Calculated properties

In the lab, InAs (F-43m) shows a volume of 27.79 Å³/atom (diffraction). Within PBEsol+D3(BJ), wurtzite InAs is found to have a volume of 27 Å³/atom.
Within DFT (r2SCAN), TiSiO4 (space group P2, monoclinic) (remark: doubtful: it includes the strain energy of another functional's geometry) is found to have an energy of formation of -3.1 eV/atom.
Within DFT (PBE), PbGe3Si2N8 (space group Pm, monoclinic) (-1.2% [010] uniaxial strain) is found to have a longest distance from Pb to its first shell of neighbours of 2.173 Å and a mean transverse strain of 0.213 %.
An isolated sheet of SnGeS4 (uniaxial ΔL/L0 = -1% along the in-plane direction orthogonal to a shortest lattice vector) was studied in HSEsol, where its electron affinity equals 5.5 eV.